Simulation summary

- Sr2Pd2Ag [Immm]: linear response in PBEsol electron-phonon coupling constant λ 0.14
- PtRa2 [P-3m1]: linear response in PBEsol electron-phonon coupling constant λ 0.13
- Pd3Cd [I4/mmm]: linear response in PBEsol electron-phonon coupling constant λ 0.36
- ScYB4C4 [P4/m]: linear response in r2SCAN electron-phonon coupling constant λ 0.50
- aluminum diboride [P6/mmm]: linear response in PBEsol electron-phonon coupling constant λ 0.43
- C14 Laves phase Re2Zr: linear response in PBEsol electron-phonon coupling constant λ 0.89 [expt.: electron–phonon coupling constant = 0.7 (hexagonal MgZn2-type C14 Laves phase, ceramic, by McMillan's formula, specific heat with McMillan formula)]
- CuBa [P63/mmc]: linear response in PBEsol electron-phonon coupling constant λ 0.19
- BiThAcSb [R3m]: linear response in PBEsol electron-phonon coupling constant λ 0.25
- rock-salt HfN [Fm-3m]: linear response in PBEsol electron-phonon coupling constant λ 0.71
- Ag2SrSi2 [I4/mmm]: linear response in PBEsol electron-phonon coupling constant λ 0.23
- Pd2AgH2 [P3m1]: linear response in r2SCAN electron-phonon coupling constant λ 0.44
- Re2LaSi2 [Imma]: linear response in r2SCAN electron-phonon coupling constant λ 0.26